With DFT-PBEsol, we obtain for Li2CsSb (Fm-3m, no. 225) (remark: without LO-TO splitting) an ω_max(Γ) of 208 cm-1.

With PW91, we obtain for NiAs-type nickel(II) telluride (biaxially strained by -0.5% in the (0001) plane) (remark: without LO-TO splitting) an ω_max(Γ) of 219 cm-1.

With DFT (LDA), we obtain for a two-dimensional (2D) nanosheet of Ge2PBr (in-plane strain: +2%, biaxial) (remark: without LO-TO splitting) an ω_max(Γ) of 375 cm-1.

Calculations on Al3Nb4C6 (P63/mmc, no. 194) with MACE-MPA-0 (machine-learned potential) (remark: without LO-TO splitting) yield an ω_max(Γ) of 823 cm-1.

Calculations on GaAuLi2 (F-43m, no. 216) with SevenNet-l3i5 (machine-learned potential) (remark: without LO-TO splitting) yield an ω_max(Γ) of 363 cm-1.

With DFT (r2SCAN), we obtain for cesium tin(IV) iodide double perovskite (+2% [001] uniaxial strain) (remark: without LO-TO splitting) an ω_max(Γ) of 160 cm-1.

With rev-vdW-DF2, we obtain for lithium iodide (I4/mmm, no. 139) (remark: without LO-TO splitting) an ω_max(Γ) of 249 cm-1. In the lab, LiI (Fm-3m) shows a highest zone-centre phonon of 144 cm⁻¹ (film, far-infrared transmission).

Calculations on ZrSSe (C2/m, no. 12) (+1.5% [010] uniaxial strain) with PET-OMat-S+D3(BJ) (machine-learned potential) (remark: without LO-TO splitting) yield an ω_max(Γ) of 310 cm-1.